HgS (mercury sulfide) [P3m1, #156]
functional: Stillinger-Weber (force field)
volume: 25 A^3/atom
measured: HgS (F-43m): volume = 25.05 Å³/atom (diffraction)

Sr2FeNbO6 [C2/m], -1.2% uniaxial strain along [010]
functional: SevenNet-0 (machine-learned potential)
remark: not the ground state
volume: 13 A^3/atom

Si7C [Pm], at 10 GPa
functional: GFN1-xTB (tight binding)
volume: 17 A^3/atom

Mg8Al intermetallic [I4/mmm, #139]
functional: PET-OMat-S (machine-learned potential)
volume: 22 A^3/atom